DFT results

According to r2SCAN, a (11-20) slab of Zr$_4$AsN$_2$S [P-6m2] (t$_{film}$ = 8.4 Å) has a WF of 3.22 eV. At the HSE06 level, In incorporated on the Pb sublattice in Zr$_5$Pb$_3$Sb [P6$_3$/mcm] (substitution level 1/12) shows a near-Fermi-level density of states (DOS, window half-width ≈ 0.4 eV) of 0.395 states/eV per atom. According to r2SCAN, Se incorporated on the Sb sublattice (site 3 of 3) in Ga$_6$AlAs$_4$Sb$_3$ [Cm] (substitution level 1/9) (remark: doubtful) has a ΔE$_{sub}$ of -0.16 eV. According to PBEsol, Y2Ta2C3 [C2/m] has a frequency of the lowest Γ-point optical mode (negative values denote imaginary frequencies) of 120.8 cm^-1. According to HSE12s, a 2D sheet of Ca$_2$MnBr$_6$ [C2/m] (2-layer slab) has an ionization potential of 7.86 eV. According to HSE06, a (100) slab of CoPSe [Pca2$_1$] (t$_{film}$ = 11.0 Å) has an electron affinity of 4.55 eV. At the r2SCAN level, Ni$_3$In$_7$ [Im-3m] shows a lattice parameter a of 9.182 angstrom. In the lab, it shows a = 9.188 Å (single crystal, 295 K, single-crystal X-ray diffraction). According to r2SCAN, a (110) slab of MoPt$_8$ [I4/mmm] (t$_{film}$ = 11.8 Å) has a WF of 5.48 eV. At the HSE06 level, neutral F at an interstitial site in K$_3$NaMo$_2$O$_8$ [P-3m1] (42-site supercell) shows a maximum displacement of a host atom from its unrelaxed position of 2.192 angstrom. According to r2SCAN, a neutral P vacancy (site 2 of 2) in Sr4P2ClBr [P2/m] (32-atom cell, from the pure elements) has an E$_f$ of 4.35 eV. According to r2SCAN, Ru substituting for Pt (site 2 of 4) in TiPt4Ni3Si8 [Pm] (1 in 8) has a lattice parameter a of 5.969 angstrom, a unit-cell edge length b of 3.444 angstrom, a lattice parameter c of 10.88 angstrom, an average bond length at the dopant site (10 nearest neighbors) of 2.613 angstrom and a change in average atomic volume of -0.727 %. At the PBEsol level, Ti$_2$MoC$_3$ [Pnma] shows a bulk modulus K of 300 GPa. At the LDA level, a (110) slab of RuCuAl$_3$ [I4mm] (t$_{film}$ = 4.4 Å) (remark: doubtful: it includes the strain energy of another functional's geometry) shows a surface formation energy of 1.79 J m-2. According to MACE-MPA-0 (machine-learned potential), Mo$_4$Rh$_8$CoNi$_3$ [Cm] has a mean atomic volume of 13.6 Å3/atom. According to rMS-RPBEl, Ta$_4$AgAu [P1] has a near-Fermi-level density of states (DOS, window half-width ≈ 0.4 eV) of 0.798 states/eV per atom. At the GFN1-xTB (tight binding) level, ZrMo$_3$S$_8$ [Imm2] (remark: doubtful: it relaxed to a cell whose proportions differ from the given one's by over 8%) shows a near-Fermi-level density of states (DOS, window half-width ≈ 0.4 eV) of 0.353 states/eV per atom.